La₅Ir₂Sn (Fmmm), point defect Al_Sn, 1/4 substitution by r2SCAN+SOC -> DOS within ~0.4 eV of E_F 0.898 states/eV per atom
Mn3Ge (P63/mmc) by r²SCAN -> DOS within ~0.4 eV of E_F 0.706 states/eV per atom, spin polarisation near the Fermi level -28.87 %, max. atomic spin moment m_s 3.566 Bohr magnetons; vs experiment: ordered moment 2.2 μB (hexagonal, breathing kagome, for Mn, 10 K, polarized neutron diffraction)
AgCu15Al4 (P4/mmm), Cd substituting for Al (site 1 of 2), 12.5% Cd by r²SCAN -> DOS within ~0.4 eV of E_F 0.281 states/eV per atom
CaLaZn (I4mm), point defect Ca_Zn⁰, cell size N_atoms = 27 by HISS -> DOS within ~0.4 eV of E_F 0.774 states/eV per atom
Au₃Ag₅In₄ (P3m1) by r2SCAN+D3(BJ)-ATM -> DOS within ~0.4 eV of E_F 0.286 states/eV per atom
SrMg8Zn4 (I4/mmm) by vdW-DF-cx -> DOS within ~0.4 eV of E_F 0.394 states/eV per atom
Fe8Al5ZnGe2 (Amm2), close pair by r²SCAN (remark: doubtful) -> DOS within ~0.4 eV of E_F 0.690 states/eV per atom, spin polarisation near the Fermi level -40.03 %, net spin magnetic moment per cell 16.39 Bohr magnetons, max. atomic spin moment m_s 2.276 Bohr magnetons
ZrMnZn₄ (F-43m) by HSE12 -> DOS within ~0.4 eV of E_F 0.391 states/eV per atom, spin polarisation near the Fermi level -43.85 %, max. atomic spin moment m_s 4.077 Bohr magnetons
Hf₄AlC₃ (P6₃/mmc), point defect V_C⁰ (site 1 of 2), cell size N_atoms = 48 by PBEsol -> DOS within ~0.4 eV of E_F 0.271 states/eV per atom
Mg₄Zn₃ (R-3) by r2SCAN+rVV10 -> DOS within ~0.4 eV of E_F 0.292 states/eV per atom
HfZr₅N₅ (C2/m) by PBEsol -> DOS within ~0.4 eV of E_F 0.373 states/eV per atom, Voigt–Reuss–Hill shear modulus 130.2 GPa, Young's modulus (Voigt–Reuss–Hill average) 330.5 GPa, Poisson's ratio (Voigt–Reuss–Hill average) 0.269, longitudinal wave speed c_L in a polycrystal 7.040 km/s, aggregate shear-wave velocity V_S 3.959 km/s
CaIr₄Si₂ (P4₂/mnm) by HSE12 -> DOS within ~0.4 eV of E_F 0.303 states/eV per atom